DFT results

Task: estimate the PET-OMat-S (machine-learned potential) result for lacunar spinel GaMo$_{4}$Se$_{8}$ (+1.6% biaxial strain in the (001) plane).
Answer: volume 21.3 Å³ per atom
Experimentally, unstrained GaMo4Se8 (F-43m) has a volume of 20.17 Å³/atom (100 K, diffraction).

Task: estimate the PBEsol result for TaTiSi2 (Cmmm).
Answer: lattice constant a 3.539 Å, lattice constant b 4.493 Å, lattice constant c 7.497 Å, density 7.941 g/cm³, mean distance to the nearest neighbour 2.559 Å and shortest distance from Ti to its first shell of neighbours 2.541 Å

Task: estimate the PBE result for NbRuO$_{4}$ (Cmmm) (-1.2% uniaxial strain along [010]).
Answer: density of states within about 0.2 eV of the Fermi level 0.649 states/eV per atom

Q: What does PBE give for CoMnLa$_{2}$Si$_{2}$ (P$\bar{4}$m2) (+2% biaxial strain in the (001) plane)?
A: The lattice constant a is 4.181 Å, the lattice constant c is 7.061 Å, the density is 6.026 g/cm³, the mean distance to the nearest neighbour is 2.593 Å, the shortest distance from Mn to its first shell of neighbours is 2.377 Å and the longest distance from Mn to its first shell of neighbours is 2.377 Å.

Task: estimate the SevenNet-l3i5 (machine-learned potential) result for In$_{3}$PAs$_{2}$ (I$\bar{4}$m2) (-1.5% biaxial strain in the (001) plane).
Answer: volume 28.1 Å³ per atom

Q: What does LDA give for NbReS3Te (P3m1)?
A: The density of states within about 0.2 eV of the Fermi level is 0.948 states/eV per atom.

Task: estimate the MACE-MPA-0 (machine-learned potential) result for TaLiO$_{3}$ (C2/c) (-2% biaxial strain in the (100) plane).
Answer: volume 12.2 Å³ per atom
Measurements on unstrained TaLiO3 (R3c) find a volume of 10.57 Å³/atom (293 K, diffraction).

Q: What does PBEsol give for W7Mo (P-4m2) (-1.6% uniaxial strain along [001])?
A: The density of states within about 0.2 eV of the Fermi level is 0.344 states/eV per atom.

Task: estimate the LDA result for trigonal Cd2AsBr (P3m1, #156) (remark: without LO-TO splitting).
Answer: highest zone-center phonon 211 cm⁻¹

Task: estimate the PET-OMat-S+D3(BJ) (machine-learned potential) result for InSc$_{4}$N$_{5}$ (I4/mmm).
Answer: formation energy -1.66 eV per atom

Q: What does SCAN give for Mo$_{3}$Ni (P2/m)?
A: The calculated band gap is 0.00 eV.

Q: What does PBE+U give for alpha-GdB$_{3}$O$_{6}$?
A: The lattice constant a is 9.845 Å, the lattice constant b is 8.180 Å, the lattice constant c is 6.307 Å and the β of the conventional cell is 126.9 °.
In the lab, it shows b = 8.026 Å (295 K, Rietveld refinement of X-ray powder diffraction, on the paper's own axes).

Task: estimate the PBEsol result for B2 HfPt (Pm-3m).
Answer: lattice constant a 3.295 Å, density 17.34 g/cm³ and mean distance to the nearest neighbour 2.854 Å
As measured, it has a = 3.362 Å (CsCl type).

Task: estimate the r2SCAN result for GeS (R3m) (-0.75% biaxial strain in the (0001) plane) (remark: doubtful: it relaxed to a cell whose proportions differ from the given one's by over 8%).
Answer: energy relative to the unstrained cell 0.267 meV/atom and mean in-plane stress, positive in tension -0.267 GPa

Q: What does PBEsol give for BaH2 (Fm-3m) (remark: without LO-TO splitting)?
A: The highest zone-center phonon is 761 cm⁻¹.

Task: estimate the PBEsol result for Tl$_{2}$Ba (P6$_{3}$/mmc) (+1% biaxial strain in the (0001) plane).
Answer: lattice constant a 5.298 Å, lattice constant c 8.243 Å, density 9.052 g/cm³, mean distance to the nearest neighbour 3.263 Å, shortest distance from Ba to its first shell of neighbours 3.494 Å and longest distance from Ba to its first shell of neighbours 4.121 Å

Q: What does SevenNet-0 (machine-learned potential) give for rock-salt TaC (Fm-3m)?
A: The bulk modulus is 319 GPa.
In the lab, TaC (Fm-3m) shows a bulk modulus of 330 GPa.

Task: estimate the SevenNet-l3i5 (machine-learned potential) result for Al$_{2}$Zn$_{2}$O$_{5}$ (P6$_{3}$/mmc) (-3% biaxial strain in the (10-10) plane, other dimensions held).
Answer: energy relative to the unstrained cell 25.27 meV/atom and mean in-plane stress, positive in tension -13.56 GPa

Task: estimate the LDA result for Cd$_{3}$F$_{2}$Br$_{2}$Cl$_{2}$ (Fmmm) (-1% uniaxial strain along [001]) (remark: doubtful).
Answer: hole mass (harmonic mean over directions) 0.635 m_e

Q: What does PET-OMat-S (machine-learned potential) give for 4H-Ge (P6$_{3}$/mmc) (remark: without LO-TO splitting)?
A: The highest zone-center phonon is 277 cm⁻¹.
Measurements on Ge (diamond, Fd-3m) find a highest zone-centre phonon of 300.7 cm⁻¹ (single crystal, 298 K, Raman scattering).

Q: What does revTPSS give for antifluorite SnMg$_{2}$ (at 4 GPa)?
A: The volume is 24.0 Å³ per atom.
Experiment gives SnMg2 (Fm-3m) at ambient pressure a volume of 25.80 Å³/atom (diffraction).

Q: What does PBEsol give for Ga$_{3}$Au (Amm2)?
A: The formation energy is -0.09 eV per atom.

Q: What does rVV10 give for TaBiPb$_{2}$O$_{6}$ (Pmm2)?
A: The volume is 17.3 Å³ per atom.

Task: estimate the rev-vdW-DF2 result for GeSnBr$_{2}$I$_{2}$ (R3m) (-1.2% uniaxial strain along [1-100]).
Answer: mean transverse strain 0.361 %

Task: estimate the PBE result for Al$_{2}$PAs (Pm) (-0.8% uniaxial strain along [010]).
Answer: calculated band gap 1.26 eV

Task: estimate the PBE result for a sheet of MoWS$_{4}$.
Answer: electron effective mass 0.40 electron masses

Task: estimate the LDA result for ZrHfN$_{2}$ (P$\bar{6}$m2).
Answer: volume 11.4 Å³ per atom

Task: estimate the PET-OMat-S (machine-learned potential) result for body-centered tetragonal ZnO (remark: without LO-TO splitting).
Answer: highest zone-center phonon 553 cm⁻¹
As measured, ZnO (P63mc) has a highest zone-centre phonon of 551.7 cm⁻¹ (single crystal, 10 K, inelastic neutron scattering).

Q: What does r2SCAN give for TiMgO$_{3}$ (C2/m) (+2% biaxial strain in the (001) plane)?
A: The hole mass (harmonic mean over directions) is 2.738 m_e, the energy relative to the unstrained cell is 6.784 meV/atom and the mean in-plane stress, positive in tension is 5.119 GPa.

Task: estimate the SevenNet-0 (machine-learned potential) result for AlGa$_{2}$P$_{3}$ (Cm).
Answer: energy relative to the Imm2 order 0.030 meV/atom

Task: estimate the r2SCAN result for Ru5NiGe3Si3 (Imm2) (+2.4% uniaxial strain along [010]).
Answer: volume 13.0 Å³ per atom

Q: What does r2SCAN give for SrAl2PbO6 (P4/mmm) (at 1.5 GPa)?
A: The volume is 10.6 Å³ per atom.